Simulation summary

[HSE06@PBE] ordered In0.5Al0.5P (space group #115): calculated smallest valence-to-conduction band gap at the same k-point = 2.527 eV [experiment: In0.5Al0.5P (zincblende random alloy, F-43m): smallest direct gap = 2.6 eV (film, low-temperature optical absorption)]
[PBEsol] silicon disulfide (space group #154): arithmetic mean of the Voigt and Reuss shear moduli = 17.23 GPa, Hill-averaged Young's modulus = 44.37 GPa, elastic modulus C11 = 47.75 GPa, elastic modulus C12 = 28.99 GPa, elastic modulus C13 = 14.39 GPa
[r2SCAN] ε-hafnium dihydride (space group #139): intrinsic resistivity at 300 K = 13.1 μΩ-cm
[PBEsol] L12 TiPd3: theoretical density = 10.54 g/cm³, average nearest-neighbour interatomic distance = 2.735 Å, a-axis length = 3.867 Å, average of the 12 shortest interatomic distances from the Pd site = 2.735 Å [experiment: a = 3.82 Å (diffraction)]
[PBEsol] Hf2CSn MAX phase (space group P63/mmc): V/N = 17.0 Å3/atom
[EAM (force field)] B2 CoAl (space group Pm-3m) (remark: without LO-TO splitting): highest Γ-point phonon frequency = 293 cm-1
[PBEsol] B2 LuCd (remark: without LO-TO splitting): highest Γ-point phonon frequency = 116 cm-1
[SevenNet-l3i5 (machine-learned potential)] delta-hafnium nitride, +2% [001] uniaxial strain (remark: without LO-TO splitting): highest Γ-point phonon frequency = 444 cm-1
[PBEsol] CsCl-type Mg0.5Hg0.5 (remark: without LO-TO splitting): highest Γ-point phonon frequency = 165 cm-1
[PBEsol] B2 PdCu (space group #221), (110) in-plane biaxial strain of +1.5%: λ = 0.130, electron mean free path at room temperature = 26.05 nm
[PBEsol] ZrMoSi2 (space group R-3m): enthalpy of formation = -0.30 eV/atom
[r2SCAN] PtCu (space group #194): theoretical density = 14.24 g/cm³, average nearest-neighbour interatomic distance = 2.439 Å, a-axis length = 3.836 Å, c-axis length = 4.733 Å, average of the 6 shortest interatomic distances from the Pt site = 2.511 Å [experiment: PtCu (hongshiite, R-3m): density = 15.75 g/cm³]
[GW (G0W0 from PBE)] cubic sodium sulphide, (001)-plane biaxial strain: +2%, cell clamped out of plane: calculated band gap = 4.03 eV
[PBEsol] Heusler YAu2In (space group Fm-3m): a-axis length = 6.882 Å, theoretical density = 12.18 g/cm³, average nearest-neighbour interatomic distance = 2.980 Å [experiment: a = 6.905 Å (diffraction)]
[PBEsol] chalcopyrite silver indium selenide: enthalpy of formation = -0.37 eV/atom [experiment: formation enthalpy = -241.8 kJ/mol]
[PBEsol] WCu2Pt (space group #123): lowest ω_opt(Γ) (< 0 if imaginary) = 63.67 cm-1
[MACE-MPA-0 (machine-learned potential)] GaBAsSb (space group R3m), +1.6% biaxial strain in the (0001) plane: V/N = 21.4 Å3/atom
[PET-MAD-S 1.6 (machine-learned potential)] Al3P2As (space group #44): enthalpy of formation = -0.69 eV/atom
[HSE06] ScInN2 (space group P4/mmm), +5.4% shear strain between [001] and [110]: calculated smallest valence-to-conduction band gap at the same k-point = 1.697 eV
[rigid-ion Morse (force field)] titanium orthosilicate (space group #216): arithmetic mean of the Voigt and Reuss shear moduli = 34.39 GPa, Hill-averaged Young's modulus = 93.30 GPa, ν (Hill average) = 0.357, longitudinal sound speed in the polycrystalline material = 8.931 km s⁻¹, aggregate shear-wave velocity V_S = 4.216 km s⁻¹, Debye characteristic temperature from elastic data = 520.2 K
[PBEsol] Hf2N2S (space group #164), under 6 GPa pressure: relative change in volume ΔV/V_0 = -3.067 %
[PET-OMat-S (machine-learned potential)] NaInO2 (space group R-3m): V/N = 12.9 Å3/atom
[PBE0@PBE] BaAlSiH (space group #156), uniaxially strained by -2.4% along [0001], zero transverse strain: calculated smallest valence-to-conduction band gap at the same k-point = 2.317 eV
[HSE06@PBE] ZrSiC2 (space group #156), +2.4% [11-20] uniaxial strain: calculated smallest valence-to-conduction band gap at the same k-point = 1.720 eV
[r2SCAN] NbTiCN (space group P3m1): intrinsic resistivity at 300 K = 89.2 μΩ-cm
[PET-OMAD-S (machine-learned potential)] Ta2Co (space group #140): arithmetic mean of the Voigt and Reuss shear moduli = 70.17 GPa, Hill-averaged Young's modulus = 189.2 GPa, elastic modulus C11 = 311.1 GPa, elastic modulus C12 = 177.1 GPa, elastic modulus C13 = 145.8 GPa, elastic modulus C33 = 306.4 GPa
[PET-OMAD-S (machine-learned potential)] ordered Hf0.5Zr0.5N (space group #123): bulk modulus B_0 = 255 GPa
[PBEsol] silicon, under 4 GPa pressure: arithmetic mean of the Voigt and Reuss shear moduli = 62.46 GPa, Hill-averaged Young's modulus = 157.6 GPa, elastic modulus C11 = 173.0 GPa, elastic modulus C12 = 79.05 GPa, elastic modulus C44 = 75.58 GPa [experiment: Si (Fd-3m) at ambient pressure: shear modulus = 64.1 GPa, Young's modulus = 161 GPa (polycrystal, polysilicon), C44 = 79.6 GPa (single crystal, 298 K, adiabatic); Si (diamond structure, Fd-3m) at ambient pressure: C11 = 165.77 GPa (298 K); Si (diamond, Fd-3m) at ambient pressure: C12 = 63.9 GPa (single crystal, pure)]
[PBEsol] rock-salt BaO (space group Fm-3m): a-axis length = 5.511 Å, theoretical density = 6.084 g/cm³, average nearest-neighbour interatomic distance = 2.756 Å, O–neighbour distance averaged over the 6 closest atoms = 2.756 Å [experiment: a = 5.534 Å (cubic), density = 5.992 g/cm³ (rock salt, 298 K, X-ray density)]
[LDA] MgAu (space group #129): V/N = 17.5 Å3/atom [experiment: MgAu (Pm-3m): volume = 17.31 Å³/atom (diffraction)]
[PBEsol] aluminum nitride: arithmetic mean of the Voigt and Reuss shear moduli = 119.8 GPa, Hill-averaged Young's modulus = 300.1 GPa, elastic modulus C11 = 381.3 GPa, elastic modulus C12 = 137.7 GPa, elastic modulus C13 = 107.4 GPa [experiment: shear modulus = 130 GPa (polycrystal, ultrasonic), Young's modulus = 320 GPa (ceramic), C11 = 410 GPa, C12 = 140 GPa (wurtzite, 300 K), C13 = 99 GPa (wurtzite, 298 K)]
[WC] iridium, (001) in-plane biaxial strain of +1.5%: N(E) within ~0.2 eV of E_F = 0.926 states/eV per atom, Fermi velocity averaged over the Fermi surface = 7.772 10⁵ m/s, directionally averaged bare plasma frequency = 10.57 eV, basal-plane Drude plasma energy ħω_p = 10.62 eV, Drude plasma energy ħω_p along the c axis = 10.46 eV, orientationally averaged ρλ figure of merit = 3.707 10⁻¹⁶ Ω m² [experiment: Ir (Fm-3m): product of resistivity and mean free path = 3.8 10⁻¹⁶ Ω m² (film, 295 K, by Fuchs' model, Fuchs-Sondheimer fit of resistivity against thickness)]